Computed values

WMoSi4 in Cmmm, (100) surface, 11.4 Å film / MACE-MPA-0 (machine-learned potential) / surface energy: 2.1 J/m2
ZnIn2S4, neutral Zn vacancy in a sheet, 28-atom cell / PBE+D3 (remark: doubtful) / work function: 6.9 eV
(0001) hexagonal Na3Sb surface, 18.9 Å thick film / PBEsol / mean distance to the nearest neighbour: 3.092 Å / distance between the film's outermost nuclei: 17.08 Å / shortest distance between two atoms: 3.065 Å
InGa5As6 in P3m1, Zn substituting for Ga (site 2 of 5), 1 in 20 / revPBE+D3(BJ) (remark: doubtful: it includes the strain energy of another functional's geometry) / substitution energy: 0.6 eV
hexagonal Ti6ZnSn in P-6m2, neutral vacant Ti site (site 2 of 2), 24 atoms/cell / BLYP / calculated gap between filled and empty levels: 0.000 eV
TaNbP2 in Imm2, (100) surface, 9.9 Å film / PBE / work function: 4.7 eV
monoclinic Al2InGa3Sb6 in Cm, neutral Sb-on-Ga antisite defect (site 2 of 2), 36-atom cell, chemical potentials of the pure elements / r2SCAN / defect formation energy: 1.9 eV
NiAs-type PdTe / r²SCAN+rVV10 / density of states within about 0.4 eV of the Fermi level: 0.493 states/eV per atom
HfTa2C3 in Immm, (001) surface, 4.8 Å film / PBE / mean distance to the nearest neighbour: 2.211 Å / distance between the film's outermost nuclei: 3.304 Å / shortest distance between two atoms: 2.149 Å
rhombohedral BaSrNb6O12 in R3m / r2SCAN / density: 6.655 g/cm³ / mean distance to the nearest neighbour: 2.124 Å / lattice constant a: 12.18 Å / lattice constant c: 5.679 Å / mean distance from Sr to its 8 nearest neighbours: 2.629 Å / mean distance from Ba to its 8 nearest neighbours: 2.688 Å
tetragonal Rb5H4Cl in I4/mmm / PET-OMat-S (machine-learned potential) / energy of formation: -0.5 eV/atom
(11-20) AlB2-type CaGa2 surface, 8.6 Å thick film / PBE / mean distance to the nearest neighbour: 2.796 Å / distance between the film's outermost nuclei: 6.857 Å / shortest distance between two atoms: 2.532 Å
tetragonal SrTiO3 / HSE03 / calculated band gap: 3.1 eV; vs experiment: band gap 3.26 eV (perovskite, single crystal, 3 K, optical absorption)
cubic BaTiO3 / PBE / mean electron mass: 0.61 m_e; vs experiment: BaTiO3 (phase not stated): electron mass 10 m_e (smallest effective mass, slightly oxygen-deficient)
trigonal NbReSi in P31m / LAK / density of states within about 0.4 eV of the Fermi level: 0.528 states/eV per atom
orthorhombic GaAlN2 in Pmn21 / HSE06@PBE / calculated band gap: 4.3 eV
Ge2SSe, Al replacing Ge (next to 2 S and 1 Se) in a sheet, x_Al = 25% / PBEsol (remark: doubtful: the moment doesn't fit the electron count, so bands are partly filled on this k-mesh) / net spin moment of the cell: 0.875 μB / largest spin moment on one atom: 0.184 μB
ZrSnSSe3 in Cm, sheet, 1 layer / HSE06@PBE / calculated smallest direct gap: 1.968 eV
monoclinic Cd5ZnSe3Te3 in Cm, neutral vacant Se site (site 2 of 3), 36 atoms/cell / HSE06@PBE / calculated widest gap near the Fermi level: 1.542 eV / calculated gap between filled and empty levels: 1.542 eV
hexagonal Na6PBi in P-6m2, neutral vacant Na site (3-fold site), 24 atoms/cell / mBJ / calculated widest gap near the Fermi level: 0.774 eV / calculated gap between filled and empty levels: 0.000 eV
SrSnP in P4/nmm / r2SCAN (remark: doubtful: the average over energy may be far from the value at the Fermi level itself, and can even change the other way) / density of states within about 0.4 eV of the Fermi level: 0.252 states/eV per atom
rhombohedral NaBiS2 in R-3m / LDA / volume: 23 Å³/atom
(001) monoclinic RuPtGeSi surface in P21, 14.8 Å thick film / r2SCAN / surface energy: 1.6 J/m2
InGa2As3 in Cmc21 / PBEsol / volume: 24 Å³/atom